First-principles data

## hexagonal Ge2ON2 [P6_3/m], temperature: 300
Boltzmann equation in PET-MAD, on a structure that the potential relaxed and DFT didn't results
relative coherence contribution to the lattice thermal conductivity at room temperature (BTE, machine-learned potential): 3.13 %
fraction of the scattering of heat-carrying phonons arising from four-phonon (4ph) processes at room temperature in a Boltzmann transport calculation with a machine learning interatomic potential (MLIP): 6.2 %
κ-weighted median phonon MFP (MLIP, BTE, 300 K): 80.7 nm
lattice thermal conductivity along the a axis at room temperature from the Boltzmann transport equation with a machine learning interatomic potential: 7.29 W/m-K
lattice thermal conductivity along the b axis at room temperature from the Boltzmann transport equation with a machine-learning potential: 7.29 W/m-K
c-axis lattice thermal conductivity at room temperature from the Boltzmann transport equation with a machine-learned potential: 48.07 W/m-K

## orthorhombic NiGaAlO4 [Imma], temperature: 300
Boltzmann equation in PET-OMat, on a structure that the potential relaxed and DFT didn't results
relative coherence contribution to the lattice thermal conductivity at room temperature (BTE, machine-learned potential): 1.33 %
fraction of the scattering of heat-carrying phonons arising from four-phonon (4ph) processes at room temperature in a Boltzmann transport calculation with a machine learning interatomic potential (MLIP): 2.2 %
κ-weighted median phonon MFP (MLIP, BTE, 300 K): 149.1 nm
lattice thermal conductivity along the a axis at room temperature from the Boltzmann transport equation with a machine learning interatomic potential: 33.58 W/m-K
lattice thermal conductivity along the b axis at room temperature from the Boltzmann transport equation with a machine-learning potential: 31.07 W/m-K
c-axis lattice thermal conductivity at room temperature from the Boltzmann transport equation with a machine-learned potential: 34.70 W/m-K

## zinc-blende ZnS [F-43m], temperature: 300
Boltzmann equation in PET-MAD, on a structure that the potential relaxed and DFT didn't results
relative coherence contribution to the lattice thermal conductivity at room temperature (BTE, machine-learned potential): 1.21 %
fraction of the scattering of heat-carrying phonons arising from four-phonon (4ph) processes at room temperature in a Boltzmann transport calculation with a machine learning interatomic potential (MLIP): 24.1 %
κ-weighted median phonon MFP (MLIP, BTE, 300 K): 399.0 nm
lattice thermal conductivity along the a axis at room temperature from the Boltzmann transport equation with a machine learning interatomic potential: 43.85 W/m-K
lattice thermal conductivity along the b axis at room temperature from the Boltzmann transport equation with a machine-learning potential: 43.85 W/m-K
c-axis lattice thermal conductivity at room temperature from the Boltzmann transport equation with a machine-learned potential: 43.85 W/m-K
measured: thermal conductivity = 0.27 W/(cm K) (cubic, 300 K), thermal conductivity = 27 W/(m K) (300 K)

## BaSr4MgSiTe4 [P4/nmm], temperature: 300
Boltzmann equation in PET-MAD, on a structure that the potential relaxed and DFT didn't results
relative coherence contribution to the lattice thermal conductivity at room temperature (BTE, machine-learned potential): 4.04 %
fraction of the scattering of heat-carrying phonons arising from four-phonon (4ph) processes at room temperature in a Boltzmann transport calculation with a machine learning interatomic potential (MLIP): 11.3 %
κ-weighted median phonon MFP (MLIP, BTE, 300 K): 23.1 nm
lattice thermal conductivity along the a axis at room temperature from the Boltzmann transport equation with a machine learning interatomic potential: 6.22 W/m-K
lattice thermal conductivity along the b axis at room temperature from the Boltzmann transport equation with a machine-learning potential: 6.22 W/m-K
c-axis lattice thermal conductivity at room temperature from the Boltzmann transport equation with a machine-learned potential: 1.79 W/m-K

## Be7Al2SiB2O15 [R3m], temperature: 300, grain: 20
Boltzmann equation in PET-MAD, on a structure that the potential relaxed and DFT didn't results
relative coherence contribution to the lattice thermal conductivity at room temperature (BTE, machine-learned potential): 5.15 %
fraction of the scattering of heat-carrying phonons arising from four-phonon (4ph) processes at room temperature in a Boltzmann transport calculation with a machine learning interatomic potential (MLIP): 2.4 %
κ-weighted median phonon MFP (MLIP, BTE, 300 K): 40.2 nm
lattice thermal conductivity along the a axis at room temperature from the Boltzmann transport equation with a machine learning interatomic potential: 20.11 W/m-K
lattice thermal conductivity along the b axis at room temperature from the Boltzmann transport equation with a machine-learning potential: 20.11 W/m-K
c-axis lattice thermal conductivity at room temperature from the Boltzmann transport equation with a machine-learned potential: 7.09 W/m-K

## Lu2MgFe2H12 [P-4m2], temperature: 300
Boltzmann equation in PET-MAD, on a structure that the potential relaxed and DFT didn't results
relative coherence contribution to the lattice thermal conductivity at room temperature (BTE, machine-learned potential): 4.00 %
fraction of the scattering of heat-carrying phonons arising from four-phonon (4ph) processes at room temperature in a Boltzmann transport calculation with a machine learning interatomic potential (MLIP): 6.0 %
κ-weighted median phonon MFP (MLIP, BTE, 300 K): 46.0 nm
lattice thermal conductivity along the a axis at room temperature from the Boltzmann transport equation with a machine learning interatomic potential: 6.69 W/m-K
lattice thermal conductivity along the b axis at room temperature from the Boltzmann transport equation with a machine-learning potential: 6.69 W/m-K
c-axis lattice thermal conductivity at room temperature from the Boltzmann transport equation with a machine-learned potential: 5.19 W/m-K

## LaIr4Sn2GeSb9 [P1], temperature: 300
Boltzmann equation in PET-MAD, on a structure that the potential relaxed and DFT didn't results
relative coherence contribution to the lattice thermal conductivity at room temperature (BTE, machine-learned potential): 7.35 %
fraction of the scattering of heat-carrying phonons arising from four-phonon (4ph) processes at room temperature in a Boltzmann transport calculation with a machine learning interatomic potential (MLIP): 8.4 %
κ-weighted median phonon MFP (MLIP, BTE, 300 K): 29.1 nm
lattice thermal conductivity along the a axis at room temperature from the Boltzmann transport equation with a machine learning interatomic potential: 1.89 W/m-K
lattice thermal conductivity along the b axis at room temperature from the Boltzmann transport equation with a machine-learning potential: 2.02 W/m-K
c-axis lattice thermal conductivity at room temperature from the Boltzmann transport equation with a machine-learned potential: 1.91 W/m-K

## Y2Ge2O7 [Fd-3m], temperature: 300
Boltzmann equation in PET-MAD, on a structure that the potential relaxed and DFT didn't results
relative coherence contribution to the lattice thermal conductivity at room temperature (BTE, machine-learned potential): 6.84 %
fraction of the scattering of heat-carrying phonons arising from four-phonon (4ph) processes at room temperature in a Boltzmann transport calculation with a machine learning interatomic potential (MLIP): 5.1 %
κ-weighted median phonon MFP (MLIP, BTE, 300 K): 56.0 nm
lattice thermal conductivity along the a axis at room temperature from the Boltzmann transport equation with a machine learning interatomic potential: 8.82 W/m-K
lattice thermal conductivity along the b axis at room temperature from the Boltzmann transport equation with a machine-learning potential: 8.82 W/m-K
c-axis lattice thermal conductivity at room temperature from the Boltzmann transport equation with a machine-learned potential: 8.82 W/m-K

## tetragonal ZnBeSe2 [P-4m2], temperature: 300
Boltzmann equation in PET-MAD, on a structure that the potential relaxed and DFT didn't results
relative coherence contribution to the lattice thermal conductivity at room temperature (BTE, machine-learned potential): 0.17 %
fraction of the scattering of heat-carrying phonons arising from four-phonon (4ph) processes at room temperature in a Boltzmann transport calculation with a machine learning interatomic potential (MLIP): 8.6 %
κ-weighted median phonon MFP (MLIP, BTE, 300 K): 127.8 nm
lattice thermal conductivity along the a axis at room temperature from the Boltzmann transport equation with a machine learning interatomic potential: 28.33 W/m-K
lattice thermal conductivity along the b axis at room temperature from the Boltzmann transport equation with a machine-learning potential: 28.33 W/m-K
c-axis lattice thermal conductivity at room temperature from the Boltzmann transport equation with a machine-learned potential: 20.32 W/m-K

## orthorhombic MgTeO4 [Cmmm], temperature: 300
Boltzmann equation in PET-MAD, on a structure that the potential relaxed and DFT didn't results
relative coherence contribution to the lattice thermal conductivity at room temperature (BTE, machine-learned potential): 0.64 %
fraction of the scattering of heat-carrying phonons arising from four-phonon (4ph) processes at room temperature in a Boltzmann transport calculation with a machine learning interatomic potential (MLIP): 6.2 %
κ-weighted median phonon MFP (MLIP, BTE, 300 K): 69.6 nm
lattice thermal conductivity along the a axis at room temperature from the Boltzmann transport equation with a machine learning interatomic potential: 11.31 W/m-K
lattice thermal conductivity along the b axis at room temperature from the Boltzmann transport equation with a machine-learning potential: 29.76 W/m-K
c-axis lattice thermal conductivity at room temperature from the Boltzmann transport equation with a machine-learned potential: 47.04 W/m-K

## monoclinic SrHfGeO5 [C2/c], temperature: 300
Boltzmann equation in PET-MAD, on a structure that the potential relaxed and DFT didn't results
relative coherence contribution to the lattice thermal conductivity at room temperature (BTE, machine-learned potential): 13.39 %
fraction of the scattering of heat-carrying phonons arising from four-phonon (4ph) processes at room temperature in a Boltzmann transport calculation with a machine learning interatomic potential (MLIP): 7.6 %
κ-weighted median phonon MFP (MLIP, BTE, 300 K): 10.8 nm
lattice thermal conductivity along the a axis at room temperature from the Boltzmann transport equation with a machine learning interatomic potential: 2.79 W/m-K
lattice thermal conductivity along the b axis at room temperature from the Boltzmann transport equation with a machine-learning potential: 2.97 W/m-K
c-axis lattice thermal conductivity at room temperature from the Boltzmann transport equation with a machine-learned potential: 2.12 W/m-K

## Ba2LaPN4 [C2/m], temperature: 300
Boltzmann equation in PET-MAD, on a structure that the potential relaxed and DFT didn't results
relative coherence contribution to the lattice thermal conductivity at room temperature (BTE, machine-learned potential): 7.66 %
fraction of the scattering of heat-carrying phonons arising from four-phonon (4ph) processes at room temperature in a Boltzmann transport calculation with a machine learning interatomic potential (MLIP): 6.7 %
κ-weighted median phonon MFP (MLIP, BTE, 300 K): 18.9 nm
lattice thermal conductivity along the a axis at room temperature from the Boltzmann transport equation with a machine learning interatomic potential: 3.06 W/m-K
lattice thermal conductivity along the b axis at room temperature from the Boltzmann transport equation with a machine-learning potential: 2.19 W/m-K
c-axis lattice thermal conductivity at room temperature from the Boltzmann transport equation with a machine-learned potential: 2.44 W/m-K

## cubic BeSe [F-43m], temperature: 300
Boltzmann equation in PET-MAD, on a structure that the potential relaxed and DFT didn't results
relative coherence contribution to the lattice thermal conductivity at room temperature (BTE, machine-learned potential): 0.49 %
fraction of the scattering of heat-carrying phonons arising from four-phonon (4ph) processes at room temperature in a Boltzmann transport calculation with a machine learning interatomic potential (MLIP): 8.7 %
κ-weighted median phonon MFP (MLIP, BTE, 300 K): 132.1 nm
lattice thermal conductivity along the a axis at room temperature from the Boltzmann transport equation with a machine learning interatomic potential: 103.67 W/m-K
lattice thermal conductivity along the b axis at room temperature from the Boltzmann transport equation with a machine-learning potential: 103.67 W/m-K
c-axis lattice thermal conductivity at room temperature from the Boltzmann transport equation with a machine-learned potential: 103.67 W/m-K

## tetragonal HgGa2SnP4 [I-4], temperature: 300, grain: 50
Boltzmann equation in PET-MAD, on a structure that the potential relaxed and DFT didn't results
relative coherence contribution to the lattice thermal conductivity at room temperature (BTE, machine-learned potential): 0.72 %
fraction of the scattering of heat-carrying phonons arising from four-phonon (4ph) processes at room temperature in a Boltzmann transport calculation with a machine learning interatomic potential (MLIP): 15.9 %
κ-weighted median phonon MFP (MLIP, BTE, 300 K): 127.6 nm
lattice thermal conductivity along the a axis at room temperature from the Boltzmann transport equation with a machine learning interatomic potential: 10.62 W/m-K
lattice thermal conductivity along the b axis at room temperature from the Boltzmann transport equation with a machine-learning potential: 10.62 W/m-K
c-axis lattice thermal conductivity at room temperature from the Boltzmann transport equation with a machine-learned potential: 8.64 W/m-K

## orthorhombic Cs2HfTaON3 [Pbca], temperature: 300
Boltzmann equation in PET-MAD, on a structure that the potential relaxed and DFT didn't results
relative coherence contribution to the lattice thermal conductivity at room temperature (BTE, machine-learned potential): 57.78 %
fraction of the scattering of heat-carrying phonons arising from four-phonon (4ph) processes at room temperature in a Boltzmann transport calculation with a machine learning interatomic potential (MLIP): 22.1 %
κ-weighted median phonon MFP (MLIP, BTE, 300 K): 1.7 nm
lattice thermal conductivity along the a axis at room temperature from the Boltzmann transport equation with a machine learning interatomic potential: 0.96 W/m-K
lattice thermal conductivity along the b axis at room temperature from the Boltzmann transport equation with a machine-learning potential: 1.08 W/m-K
c-axis lattice thermal conductivity at room temperature from the Boltzmann transport equation with a machine-learned potential: 1.11 W/m-K

## monoclinic ZnAlGeP3 [Cm], temperature: 300
Boltzmann equation in PET-MAD, on a structure that the potential relaxed and DFT didn't results
relative coherence contribution to the lattice thermal conductivity at room temperature (BTE, machine-learned potential): 0.19 %
fraction of the scattering of heat-carrying phonons arising from four-phonon (4ph) processes at room temperature in a Boltzmann transport calculation with a machine learning interatomic potential (MLIP): 7.6 %
κ-weighted median phonon MFP (MLIP, BTE, 300 K): 419.5 nm
lattice thermal conductivity along the a axis at room temperature from the Boltzmann transport equation with a machine learning interatomic potential: 29.00 W/m-K
lattice thermal conductivity along the b axis at room temperature from the Boltzmann transport equation with a machine-learning potential: 33.88 W/m-K
c-axis lattice thermal conductivity at room temperature from the Boltzmann transport equation with a machine-learned potential: 27.54 W/m-K